Computed values

According to r2SCAN, rhombohedral CoCr2SnO6 (R3, No. 146) (on the lattice of MnCr2SnO6) has a net magnetic moment μ of 0.30 μB per atom. According to HSE06, Chevrel-phase NpMo6Se8 (R-3) (+1.5% biaxial strain in the (0001) plane, other dimensions held) has a net magnetic moment μ of 0.20 μB per atom. According to PBEsol, monoclinic Mn2P2O7 (P21/c, No. 14) has a net magnetic moment μ of 0.91 μB per atom. According to r2SCAN, tetragonal Zn2GeVP4 (I-4, No. 82) has a net magnetic moment μ of 0.12 μB per atom. At the HSE06 level, Y4Rh2Co2BC (I4/mmm) (-1.5% uniaxial strain along [001]) shows a net magnetic moment μ of 0.25 μB per atom. At the PBEsol+SOC level, tetragonal CeAg2In (P42/mmc, No. 131) shows a net magnetic moment μ of 0.26 μB per atom. According to PBEsol, tetragonal Sr2CrTaO6 (I4/m, No. 87) (remark: not the ground state) has a net magnetic moment μ of 0.30 μB per atom. At the PBEsol level, orthorhombic Pd2Mn (Pnma, No. 62) (remark: not the ground state) shows a net magnetic moment μ of 1.49 μB per atom. At the r2SCAN+rVV10 level, tetragonal BaSrCaFeO6 (P42/mmc, No. 131) shows a net magnetic moment μ of 0.40 μB per atom. According to PBEsol+SOC, TiVCr2N4 (Pmmm) (at 6 GPa) (remark: doubtful) has a net magnetic moment μ of 0.51 μB per atom. According to r2SCAN, tetragonal Mo5Mn3 (P4/mmm, No. 123) (remark: doubtful) has a net magnetic moment μ of 0.77 μB per atom. According to PBEsol, monoclinic CuCoP2O7 (C2, No. 5) (at 16 GPa) (remark: doubtful: the run may have ended in a false, metastable or unconverged electronic or spin state) has a net magnetic moment μ of 0.30 μB per atom. At the TASK level, VNb2Cr2N5 (Imm2) shows a net magnetic moment μ of 0.70 μB per atom. According to HSE06, IrMn3Ag2 (Pm) (-2% biaxial strain in the (001) plane) has a net magnetic moment μ of 0.71 μB per atom. At the r2SCAN level, Ti3Co3NiPtAl2 (Cm) shows a net magnetic moment μ of 0.47 μB per atom. At the PBEsol level, pyrochlore Lu2V2O7 (Fd-3m) (at 8 GPa) shows a net magnetic moment μ of 0.18 μB per atom. Measurements on Lu2V2O7 (Fd-3m) find a net moment of 0.176 μB/atom (at 5 K, by magnetisation measurements, on a polycrystal). At the r2SCAN level, cubic MnF3 (Pm-3m, No. 221) (spins alternating (111) planes) shows a net magnetic moment μ of 0.00 μB per atom. According to PBEsol, cubic PtCo2 (Fd-3m, No. 227) (spins tetrahedral) has a net magnetic moment μ of 0.00 μB per atom. According to LDA, PbNi2Br6 (P-31m) has a net magnetic moment μ of 0.44 μB per atom. At the LDA level, trigonal Ni8AuCoSn2 (P3m1, No. 156) shows a net magnetic moment μ of 0.17 μB per atom. At the rev-vdW-DF2 level, H4MnO2F2 (C2/m) (on the lattice of H4CuO2F2) shows a net magnetic moment μ of 0.56 μB per atom. At the r2SCAN level, MnCu4Hg5 (P4/mmm) (+1.2% biaxial strain in the (001) plane) shows a net magnetic moment μ of 0.41 μB per atom. According to PBEsol, tetragonal Fe7Rh3PdNi3 (P4mm, No. 99) has a net magnetic moment μ of 1.49 μB per atom. At the PBEsol+SOC level, tetragonal FeCo5Al4 (P4/mmm, No. 123) shows a net magnetic moment μ of 0.52 μB per atom. According to PBEsol+SOC, monoclinic Mg2CuHg3O6 (C2/m, No. 12) has a net magnetic moment μ of 0.08 μB per atom. According to LAK, PbNiC2O6 (R-3m) (at 7.5 GPa) has a net magnetic moment μ of 0.20 μB per atom. At the LDA level, cubic TiCo4Pt (F-43m, No. 216) (-0.5% biaxial strain in the (111) plane) shows a net magnetic moment μ of 0.77 μB per atom. According to HSE06, monoclinic MgAg2MnO4 (P2/m, No. 10) (-2.25% biaxial strain in the (001) plane) has a net magnetic moment μ of 0.38 μB per atom. At the r2SCAN level, cubic HfFePb2O6 (Fm-3m, No. 225) shows a net magnetic moment μ of 0.40 μB per atom. At the PBEsol level, orthorhombic FeB (Cmcm, No. 63) shows a net magnetic moment μ of 0.56 μB per atom. In experiments on FeB (FeB type, Pnma), the saturation moment per atom is 0.56 μB (bulk magnetic measurements). According to r2SCAN, orthorhombic Fe2Pd7 (Fmmm, No. 69) (spins alternating (100) planes) has a net magnetic moment μ of 0.00 μB per atom. According to r2SCAN, cubic NdVO3 (Pm-3m, No. 221) (remark: doubtful) has a net magnetic moment μ of 1.00 μB per atom.